Simulation summary

According to DFT (PBEsol), monoclinic La2Ba2O2Se3 (C2/m) has a volume of 26.8 Å³ per atom.

At the DFT (PBEsol) level, zinc-blende CdS (F-43m) (-2% uniaxial strain along [110]) shows an energy relative to the unstrained cell of 1.592 meV/atom and a uniaxial stress, positive in tension of -1.012 GPa.

At the DFT (r2SCAN) level, trigonal Ba2SeH2 (P-3m1) shows a volume of 27.4 Å³ per atom.

According to BEEF-vdW, rhombohedral ordered Ge0.7Si0.3 (R3m) has a volume of 22.9 Å³ per atom.

According to DFT (r2SCAN), monoclinic Co2SbAsS2 (P2_1) has a lowest optical phonon at the zone centre (negative if imaginary) of 128.8 cm⁻¹.

At the MACE-MPA-0 (machine-learned potential) level, rhombohedral RhNb4 (R-3m) shows an elastic constant C44 of 78.38 GPa, a Poisson's ratio (Hill average) of 0.372, a longitudinal speed of sound in a polycrystal of 5.900 km/s, a transverse speed of sound in a polycrystal of 2.664 km/s and an elastic Debye temperature of 346.3 K.

According to hybrid DFT (HSE06), tetragonal barium triselenide (P-42_1m) (1 GPa) has a computed band gap of 1.95 eV. When BaSe3 (P-421m) at ambient pressure is measured, the band gap is 1.6 eV (powder, optical absorption edge).

According to DFT (LDA), CsCl-type YZn (remark: without LO-TO splitting) has a highest zone-center phonon frequency of 148 cm⁻¹.